compound	symmetry	system	experimental value	method	remark	result
nickel monosilicide	P6₃/mmc, #194	-	-	WC	doubtful: it includes the strain energy of another functional's geometry	energy per atom referenced to the Pnma structure 534.7 meV atom⁻¹
MgCd₂S₃	P3̄m1, #164	(0001) biaxial strain, ε = +3%	-	PBEsol	-	mean atomic volume 20 Å³/atom
Ag2CuSbS4	I-42m	-	-	r2SCAN	-	formation energy -0.2 eV/atom
Ga2Al2As3Sb	Cmm2	+3% uniaxial strain along [010]	-	HSE06	-	computed minimum direct band gap 0.974 eV; ΔE vs. the undeformed cell 7.026 meV atom⁻¹; uniaxial normal stress (compression negative) 3.029 GPa
SnHgSe2	Pmmn	-	-	LDA	doubtful: it includes the strain energy of another functional's geometry	formation energy -0.2 eV/atom
AlBNP	Pmm2, #25	-1.2% uniaxial deformation along [001]	-	OFR2	-	mean atomic volume 11 Å³/atom
HfSnGe₂O₈	I4̄, #82	-	-	PBEsol	-	compression modulus 210 GPa
ordered Cd₀.₂Zn₀.₈S₀.₆Te₀.₄	R3m, #160	at p = 1 GPa	-	r2SCAN	-	mean atomic volume 24 Å³/atom
ScTa3Zr2	P-62m	on the lattice of ScHf3Zr2	-	r2SCAN	-	product of resistivity and electron mean free path along the c direction 9.142 10⁻¹⁶ Ω m²
MgHfPtZn	F4̄3m, #216	(001) biaxial strain, ε = -1.5%	-	HSE06	-	computed E_gap 0.0 eV
Ni5SiAs	P4/mmm	+0.5% uniaxial strain along [001]	-	r2SCAN	-	lowest Γ-point phonon frequency excluding acoustic modes (imaginary reported as negative) 148.1 cm^-1
WP2	C2/m	-	-	r2SCAN	-	density of states within about 0.2 eV of the Fermi energy 0.268 states/eV per atom; GH 126.4 GPa; aggregate Young's modulus Y (VRH) 313.2 GPa; Poisson's ratio (Voigt–Reuss–Hill average) 0.239; polycrystalline longitudinal elastic wave velocity vl 6.311 km/s; aggregate shear-wave velocity VS 3.697 km/s
zirconium trisulfide	P2₁/m, #11	-1.5% uniaxial deformation along [010]	unstrained ZrS3 (ZrSe3 type, P21/m): smallest direct gap 2.57 eV (single crystal, E perpendicular to b, optical absorption)	HSE06+D3(BJ)	-	computed minimum direct band gap 1.884 eV; ΔE vs. the undeformed cell 2.171 meV atom⁻¹; uniaxial normal stress (compression negative) -2.402 GPa
CoSn2	Fm-3m	+1% biaxial strain in the (001) plane	unstrained CoSn2 (I4/mcm): volume 18.42 Å³/atom (diffraction)	r2SCAN	-	mean atomic volume 20 Å³/atom
rutile tin dioxide	P4₂/mnm, #136	(100) biaxial strain, ε = -3.6%	unstrained SnO2 (P42/mnm): volume 11.92 Å³/atom (diffraction)	rigid-ion Morse (force field)	-	mean atomic volume 12 Å³/atom
tetragonal zircon bismuth vanadate	-	+4.5% uniaxial deformation along [001]	-	HSE06	-	computed E_gap 3.6 eV
B2 CoGa	Pm-3m	-	volume 11.98 Å³/atom (diffraction)	AM05	-	mean atomic volume 11 Å³/atom
Hg2Zn4S3Se3	P3m1	+2% uniaxial strain along [0001]	-	GLLB-SC	-	computed E_gap 1.2 eV
KRb3Cl4F4	Amm2	-	-	MS0	-	formation energy -1.9 eV/atom
In₄Al₃Sb₃As₄	R3m, #160	-	-	PBEsol	without LO-TO splitting	highest-frequency Γ mode without LO–TO splitting 346 cm^-1
Y₆Cr₂InN₃	C2/m, #12	-	-	r2SCAN	not the ground state	formation energy -0.9 eV/atom
C15 NbCr₂	-	-0.8% uniaxial deformation along [001]	-	LAK	-	computed E_gap 0.0 eV
Al₃Sn	Pm3̄m, #221	-	-	HSE06	-	computed E_gap 0.0 eV
Na₂NiO₂	R3̄m, #166	lattice fixed to that of Ag₂NiO₂	-	PBEsol	-	lowest Γ-point phonon frequency excluding acoustic modes (imaginary reported as negative) 116.5 cm^-1
InGe2Sb	I-42d	-	-	HSE06	-	mean atomic volume 29 Å³/atom
IrRhZn4Si2	P-6m2	-	-	PET-OMAD-S (machine-learned potential)	-	mean atomic volume 14 Å³/atom
Ga2NP	Pmc21	-	-	PBEsol	-	mean atomic volume 15 Å³/atom
ordered Zn₀.₅Hg₀.₅PbO₃	R3, #146	-	-	r2SCAN	-	a-axis lattice constant 5.607 Å; c lattice constant 14.63 Å; mass density 9.709 g/cm3; average nearest-neighbor distance 2.119 Å
Si3C2Ge	I-4m2	+3% biaxial strain in the (100) plane	-	r2SCAN	-	c lattice constant 15.12 Å; mass density 3.700 g/cm3; average nearest-neighbor distance 1.995 Å; distance from germanium to the closest atom in its first coordination shell 2.317 Å; longest Ge bond length in the first coordination shell 2.377 Å; out-of-plane strain ε⊥ for the (100) orientation -3.375 %
rhombohedral boron nitride	-	-3% uniaxial deformation along [112̄0]	-	r2SCAN+rVV10	-	ΔE vs. the undeformed cell 23.30 meV atom⁻¹; uniaxial normal stress (compression negative) -28.65 GPa
Cs2SrPbBi2	P-4m2	-	-	r2SCAN	-	lowest Γ-point phonon frequency excluding acoustic modes (imaginary reported as negative) 20.09 cm^-1
tetragonal germanium phosphide	-	-	-	LDA	-	density of states within about 0.2 eV of the Fermi energy 0.197 states/eV per atom; mean Fermi velocity ⟨vF⟩ 15.27 10⁵ m/s